| Formula | Space group | Case | Functional | Remark | ω_max(Γ) [cm⁻¹] | measured |
|---|---|---|---|---|---|---|
| Al8P3NAs4 | R3m | - | MACE-MPA-0 (machine-learned potential) | without LO-TO splitting | 450 | - |
| rhombohedral barium titanate | - | +1.6% biaxial strain in the (10-10) plane, other dimensions held | CHGNet 0.3.0+D3(BJ) (machine-learned potential) | without LO-TO splitting | 517 | unstrained BaTiO3 (R3m): highest zone-centre phonon = 522 cm⁻¹ (single crystal, Raman scattering) |